Simulation summary

Formula	Symmetry	System	Theory	Result	experiment
ordered Cs₄Ta₀.₅Nb₀.₅AsS₃	P1	-	r²SCAN with spin-orbit coupling	spin splitting at the valence edge in r2SCAN 71 meV; spin splitting at the conduction edge in r2SCAN 0.000 meV; linear coefficient of the conduction edge's spin splitting in r2SCAN 0.05 eV Å; share of Rashba's pattern in the conduction edge's spins in r2SCAN 45 %; share of the conduction edge's spins on one axis in r2SCAN 82 %	-
Cs₁₁La₁₃N₂Se₃S₂₀	Pm	Va_La[0] defect, lanthanum chemical potential at its upper limit	DFT (r2SCAN)	formation energy 3.8 eV	-
NiRuP	P6̄2m	-	DFT (r2SCAN)	density 9.07 g/cm³; energy above competing phases 90 meV/atom; cohesive energy 5.28 eV/atom; states at Fermi level 0.58 per eV per atom	-
Rb₂Mg₁₇Te₁₈	Cmm2	-	r²SCAN+rVV10	density 3.79 g/cm³; energy above competing phases 59 meV/atom; cohesive energy 3.10 eV/atom	-
CsSr₂LaRu₄Ir₄Si₄As₄	P4mm	-	DFT (r2SCAN)	formation energy -0.8 eV/atom	-
PbSn₂O₆	P4₂/mnm	(100) surface	DFT (r2SCAN)	surface energy 1.2 J/m2	-
Co2Al5	P63/mmc	-	DFT (r2SCAN)	net magnetic moment 0.0 μB/atom	-
Hf₂ZrB₆	P6/mmm	-	DFT (r2SCAN)	shear modulus 246 GPa; Young's modulus 558 GPa	-
Sr₂Ta₂O₇	Cmcm	-	hybrid DFT (HSE06)	formation energy -3.2 eV/atom	-
spinel CdIn₂S₄	-	-	r²SCAN+rVV10	volume 23 Å³/atom	volume = 22.48 Å³/atom (diffraction)
Hf3Zr7TlC9Sb	P3m1	-	DFT (PBEsol)	density 8.99 g/cm³; energy above competing phases 40 meV/atom; states at Fermi level 0.29 per eV per atom	-
GaCrSe₃	R3m	-	r²SCAN+rVV10	bulk modulus 44 GPa	-
YPt₂B₂C	I4/mmm	-	DFT (r2SCAN)	volume 13 Å³/atom	-
Tl₂TiO₅	Pnma	-	hybrid DFT (HSE06)	calculated least direct gap 1.92 eV; calculated band gap with spin-orbit coupling 1.91 eV; density 8.77 g/cm³; energy above competing phases -1 meV/atom	-
HfTiFe2	P4/mmm	-	DFT (PBEsol)	bulk modulus 196 GPa	-
SrLa₃Cr₂Ru₂O₁₂	P1	-	r²SCANh	volume 12 Å³/atom	-